Calculated properties

Calculations on Mg₂Pb₂Se₃Te (P3m1) with PBE0 yield a calculated band gap of 2.74 eV.
With rev-vdW-DF2, we obtain for SnPtSe₄ (P2/c) (-0.8% uniaxial strain along [010]) (remark: doubtful: the gap is so narrow that the bands may be crossed or inverted) a calculated band gap of 0.06 eV.
Calculations on Hf2N2S (Immm) with HSE06@PBE yield a calculated band gap of 3.27 eV.
Calculations on Sr2HfGeO6 (Fm-3m) with PBE (remark: doubtful) yield a calculated band gap of 4.15 eV.
With LDA (VWN), we obtain for In₆Se₇ (P2₁/m) a calculated band gap of 0.00 eV. In the lab, it shows a band gap of 0.34 eV (monoclinic, In6Te7 type, indirect).
Calculations on MgSiN₂ (P3m1) with HSE06 yield a calculated band gap of 2.75 eV. Measurements on MgSiN2 (wurtzite-type superstructure, orthorhombic, Pna21) find a band gap of 5.6 eV (powder, X-ray absorption and emission spectroscopy).
Calculations on BaTiO₂S (P4/mmm) with HSE06 yield a calculated band gap of 1.53 eV.
Calculations on MgGeN₂ (P3m1) with GW (G0W0 from PBE) yield a calculated band gap of 1.00 eV. When MgGeN2 (Pna21) is measured, the band gap is 4.28 eV (film, optical transmittance).
Calculations on HfSnO₄ (P4̄m2) with r2SCAN yield a calculated band gap of 2.31 eV.
With r2SCAN, we obtain for ZnSnN₂ (P6̄m2) (on the lattice of ZnGeN2) a calculated band gap of 0.00 eV.
With PBE+D3(BJ), we obtain for a sheet of AsSbSe2Te a calculated band gap of 0.50 eV.
With revPBE, we obtain for AgSb₂Au (Cmmm) a calculated band gap of 0.00 eV.